crystal	space group	case	method	remark	result	experiment
tetragonal Nb1 O4 Y1	I4̄m2	-	SevenNet-l3i5 (machine-learned potential)	-	volume 15.3 Å³/atom	Nb1 O4 Y1 (C2/c): volume = 12.22 Å³/atom (diffraction)
rhombohedral Mn1 O3 Zr1	R3c	-	rigid-ion Morse (force field)	not the ground state	volume 12.4 Å³/atom	-
ordered InSe₀.₇₅S₀.₂₅	-	nanosheet	PBE+D3(BJ)	-	electron effective mass 0.19 m_e	-
trigonal Cr1 La1 O6 Te1	P3̄1c	-	SCAN	-	largest spin moment on one atom 2.800 μB	-
Pr3MnSi2	Pnma	-	PBE	-	formation energy -0.46 eV/atom	-
tetragonal ordered W₀.₅Mo₁.₅N	P4̄m2	P4̄m2 site ordering, fraction of unlike pairs = 33%	PET-OMAD-S (machine-learned potential)	-	energy relative to the Pmm2 order 2.689 meV/atom	-
trigonal Al1 B3 N3 P1	P3m1	under 0.5 GPa pressure	LDA	-	density of states within about 0.2 eV of the Fermi level 0.090 states/eV per atom	-
E-phase TiNiSi	-	-	PBE	doubtful: it includes the strain energy of another functional's geometry	formation energy -0.83 eV/atom	-
cubic Nb1 O2	Fm3̄m	under 6 GPa pressure	r²SCAN	-	density of states within about 0.2 eV of the Fermi level 1.154 states/eV per atom; mean Fermi velocity 1.896 10⁵ m/s	-
Cd3Se2Te	Imm2	-	PBE	-	volume 31.6 Å³/atom	-
trigonal Re1 Se3 Ta1 Te1	P3m1	under 6 GPa pressure	PBE+D3(BJ)	-	volume 19.5 Å³/atom	-
TmNiAs	F-43m	-	PBEsol	-	computed band gap 0.00 eV	-
orthorhombic ordered Ba₀.₅Sr₀.₅F₂	Pmn2₁	[010], [100] shear strain component = +3.6%	HSE06@PBE	-	computed band gap 8.90 eV	-
tetragonal Cu1 Fe2 O6 Sr3	P4/mmm	(001)-plane biaxial strain: +1.6%, cell clamped out of plane	PBEsol	-	mean distance to the nearest neighbour 2.114 Å; shortest distance from O to its first shell of neighbours 1.958 Å; longest distance from O to its first shell of neighbours 1.960 Å	-
Co3InN	Pm-3m	-1% uniaxial strain along [111]	RPBE	-	density of states within about 0.2 eV of the Fermi level 0.558 states/eV per atom; spin polarisation near the Fermi level -45.73 %; largest spin moment on one atom 1.004 μB; energy relative to the unstrained cell 0.868 meV/atom; uniaxial stress, positive in tension -2.303 GPa	-
white tin (Sn)	-	(001)-plane biaxial strain: +1.5%	PBE	-	density of states within about 0.2 eV of the Fermi level 0.517 states/eV per atom; mean Fermi velocity 12.27 10⁵ m/s; energy relative to the unstrained cell 3.254 meV/atom; mean in-plane stress, positive in tension 1.252 GPa	-
tetragonal Co1 O4 Y2	I4/mmm	under 4 GPa pressure	PBE	-	computed band gap 0.00 eV	-
rhombohedral C7 Ge1 Si6	R3m	-	PET-OMat-S (machine-learned potential)	-	shear modulus (Hill average) 177.2 GPa; Young's modulus (Hill average) 411.6 GPa; elastic constant C11 460.4 GPa; elastic constant C12 96.25 GPa; elastic constant C13 50.10 GPa; elastic constant C33 508.6 GPa	-
ScCd2VO6	P4/mmm	-	PW91	doubtful: it includes the strain energy of another functional's geometry	formation energy -1.96 eV/atom	-
orthorhombic Ce1 Ge2 Lu1 Mg1	Cmmm	-	r²SCAN	-	magnetic moment 0.16 μB/atom	-
cubic Ge1 Hf1 O4	F4̄3m	-	PBE	-	bulk modulus 97 GPa	Ge1 Hf1 O4 (I41/a): bulk modulus = 242 GPa (high-pressure angle-dispersive powder X-ray diffraction)
monoclinic B1 N2 Sb1	Cm	under 12 GPa pressure	rev-vdW-DF2	-	density 6.438 g/cm³; mean distance to the nearest neighbour 1.660 Å; mean distance from the Sb site to its first shell of neighbours 2.440 Å	-
hexagonal As1 I1 In1 Sc1	P6̄m2	-	rev-vdW-DF2	-	density of states within about 0.2 eV of the Fermi level 0.404 states/eV per atom	-
tetragonal ordered In₀.₅Ga₀.₅P₀.₅As₀.₅	P4̄m2	(001)-plane biaxial strain: +1.5%	PBEsol	-	volume 24.3 Å³/atom	-